r2SCAN meta-GGA run on KFeSe2 (C2/c) finished: maximum site-projected spin moment = 3.376 μ_B; vs measured: ordered moment 3 μB (for Fe, moment perpendicular to chain)
HSE06 hybrid DFT run on FrMnBr3 (P63/mmc), (10-10)-oriented surface, thickness t = 13.2 Å (remark: not the ground state) finished: maximum site-projected spin moment = 4.651 μ_B
DFT (PBEsol) run on CoOsF6 (R-3), (11-20)-oriented surface, thickness t = 10.4 Å finished: maximum site-projected spin moment = 2.602 μ_B
r²SCAN+rVV10 run on LiCrSe2 (R-3m), (11-20)-oriented surface, thickness t = 7.3 Å finished: maximum site-projected spin moment = 3.094 μ_B
rVV10 run on CoC4N2H8O4 (C2/m) finished: maximum site-projected spin moment = 2.580 μ_B
DFT (PBEsol) run on MgSc2MnO6 (R-3), (11-20) surface, 5.3 Å film finished: maximum site-projected spin moment = 2.377 μ_B
DFT-LDA run on CsCaMnCl6 (C2), (100)-oriented surface, thickness t = 10.4 Å finished: maximum site-projected spin moment = 3.715 μ_B
r²SCAN+rVV10 run on K4MnBr6 (R-3c) finished: maximum site-projected spin moment = 4.633 μ_B
r2SCAN meta-GGA run on MnBiS2Br (C2/m), (100) surface, 12.5 Å film (remark: not the ground state) finished: maximum site-projected spin moment = 4.495 μ_B
r2SCAN meta-GGA run on KH2NiPO5 (Pmn21), (100)-oriented surface, thickness t = 8.3 Å finished: maximum site-projected spin moment = 1.706 μ_B
r2SCAN meta-GGA run on Sr3CaRu2O9 (P21/c) (remark: not the ground state) finished: maximum site-projected spin moment = 1.693 μ_B; vs measured: ordered moment 1.77 μB (for Ru, 1.5 K, neutron powder diffraction)
r²SCAN+D3(BJ) run on Rb2ReCl6 (Fm-3m), (111)-oriented surface, thickness t = 11.5 Å (remark: not the ground state) finished: maximum site-projected spin moment = 2.050 μ_B
r2SCAN meta-GGA run on KIrF6 (R-3m), (11-20) surface, 3.8 Å film finished: maximum site-projected spin moment = 1.065 μ_B
MS-PBEl run on aluminum niobate (F-43m), fluorine atom occupying an oxygen lattice site, site fraction 1/16 (remark: doubtful: differences from other cells or methods may come from unequal k-meshes, smearings or other settings) finished: maximum site-projected spin moment = 0.735 μ_B
r2SCAN meta-GGA run on RbHg2InTe4 (I222), neutral mercury-on-indium antisite, cell size N_atoms = 32 finished: maximum site-projected spin moment = 0.115 μ_B
HSEsol run on Rb2TiF5 (Immm), (010) surface, 9.5 Å film finished: maximum site-projected spin moment = 0.799 μ_B
DFT (PBEsol) run on melilite-type Be2Nd2SiO7, (100)-oriented surface, thickness t = 3.7 Å (remark: doubtful: the result may have an error that comes from the set-up or the analysis) finished: maximum site-projected spin moment = 2.829 μ_B
HISS run on Mg2NiO3 (P-3m1), (11-20)-oriented surface, thickness t = 7.5 Å finished: maximum site-projected spin moment = 1.764 μ_B
DFT (PBEsol) run on Fe6Co (I4/mmm), (101)-oriented surface, thickness t = 8.3 Å finished: maximum site-projected spin moment = 2.948 μ_B
WC run on VGeO4 (I41md), (110)-oriented surface, thickness t = 4.4 Å finished: maximum site-projected spin moment = 0.900 μ_B
GAM run on MgNiF5 (C2/c) (remark: not the ground state) finished: maximum site-projected spin moment = 0.824 μ_B
LDA+U run on Ca2VO4 (Pbam), (010)-oriented surface, thickness t = 9.2 Å finished: maximum site-projected spin moment = 1.023 μ_B
mTASK run on MgCoCrS4 (Imma) finished: maximum site-projected spin moment = 3.337 μ_B
r2SCAN meta-GGA run on SrAgVTe3 (P21/m), (100)-oriented surface, thickness t = 7.6 Å finished: maximum site-projected spin moment = 2.312 μ_B, N(E) within ~0.2 eV of E_F = 0.324 states/eV per atom, spin polarization near the Fermi level = 93.59 %
DFT (PBEsol) run on CuTl2PbN6O12 (Fmmm), neutral copper-on-thallium antisite, cell size N_atoms = 44 finished: maximum site-projected spin moment = 0.432 μ_B
r2SCAN meta-GGA run on Eu2H3Br (P-3m1) finished: maximum site-projected spin moment = 6.559 μ_B
r2SCAN meta-GGA run on LiAgMn2Zr2S8 (Imm2) (remark: not the ground state) finished: maximum site-projected spin moment = 3.918 μ_B, excess enthalpy over a mechanical mixture of Imma LiMnZrS4 and Imma AgMnZrS4 = -0.214 meV per atom
DFT (PBEsol) run on Gd2ZrO5 (Cmcm), (001)-oriented surface, thickness t = 16.3 Å finished: maximum site-projected spin moment = 6.835 μ_B
DFT (PBEsol) run on nickel pyrophosphate (C2/m), (110)-oriented surface, thickness t = 5.0 Å (remark: not the ground state) finished: maximum site-projected spin moment = 1.562 μ_B
DFT (PBEsol) run on UCrO4 (P21/c), (001)-oriented surface, thickness t = 10.7 Å finished: maximum site-projected spin moment = 2.268 μ_B
HSE06 hybrid DFT run on Nb4CrN5 (I4/m), (100)-oriented surface, thickness t = 3.4 Å (remark: doubtful: the result may have an error that comes from the set-up or the analysis) finished: maximum site-projected spin moment = 2.933 μ_B
DFT (PBEsol) run on Co2Cu5 (R-3m), (11-20)-oriented surface, thickness t = 3.7 Å finished: maximum site-projected spin moment = 1.894 μ_B